{"compound": "CsVCl6", "space_group": "F-43m", "method": "r2SCAN+SOC", "structural energy difference relative to the R-3m form [meV/atom]": -5.45}
{"compound": "trigonal BiGaSeO6", "space_group": "P312", "method": "SCAN+rVV10", "V/N [Å³ per atom]": 12.0}
{"compound": "hexagonal Hf6CoSe2", "space_group": "P-62m", "system": "+2.4% uniaxial strain parallel to [1-100]", "method": "rVV10", "theoretical band gap [eV]": 0.00}
{"compound": "TaMoSi2C4", "space_group": "P3m1", "method": "DFT-PBEsol", "remark": "without LO-TO splitting", "highest-frequency Γ mode without LO–TO splitting [cm⁻¹]": 760}
{"compound": "tetragonal Cu2AuGaSe4", "space_group": "I-42m", "system": "(100) plane strained biaxially by +1%", "method": "DFT-PBEsol", "remark": "doubtful: the average over energy may be far from the value at the Fermi level itself, and can even change the other way", "mean density of states in a window of roughly ±0.2 eV centred on E_F [states/eV per atom]": 0.599}
{"compound": "cubic VReFe4", "space_group": "F-43m", "method": "DFT-r2SCAN", "remark": "doubtful", "V/N [Å³ per atom]": 12.5}
{"compound": "Au4In3Sb", "space_group": "Cmmm", "method": "DFT-HSE06", "theoretical band gap [eV]": 0.00}
{"compound": "2H-tantalum disulfide", "space_group": "P63/mmc", "method": "TM", "remark": "doubtful: it includes the strain energy of another functional's geometry", "formation enthalpy [eV/atom]": -1.16, "measured": "formation enthalpy = -354 kJ/mol (powder, Kubaschewski's thermochemical tables)"}
{"compound": "Ti4IrNi3", "space_group": "R-3m", "system": "-0.8% biaxial strain in the (0001) plane", "method": "DFT-PBEsol", "V/N [Å³ per atom]": 13.4}
{"compound": "orthorhombic Cd3CaO4", "space_group": "Cmmm", "method": "DFT-PBEsol", "formation enthalpy [eV/atom]": -1.59}
{"compound": "Zr5As4", "space_group": "P63/mcm", "method": "PET-MAD-S 1.6 (machine-learned potential)", "remark": "without LO-TO splitting", "highest-frequency Γ mode without LO–TO splitting [cm⁻¹]": 288}
{"compound": "trigonal Ti6O", "space_group": "P-31m", "system": "-1% uniaxial strain parallel to [0001]", "method": "DFT-HSE06", "theoretical band gap [eV]": 0.00}
{"compound": "orthorhombic ordered ZrSi0.5Ge0.5O4", "space_group": "Pmma", "method": "SevenNet-0 (machine-learned potential)", "formation enthalpy [eV/atom]": -2.62}
{"compound": "Sc4CAs2", "space_group": "I4/mmm", "method": "HSEsol", "V/N [Å³ per atom]": 18.1}
{"compound": "monoclinic Fe2Pd2Ni3", "space_group": "C2/m", "method": "SOGGA", "magnetic moment per atom [Bohr magnetons per atom]": 1.18}
{"compound": "BaAgAlF6", "space_group": "P312", "system": "at 6 GPa", "method": "DFT-PBEsol", "V/N [Å³ per atom]": 14.7}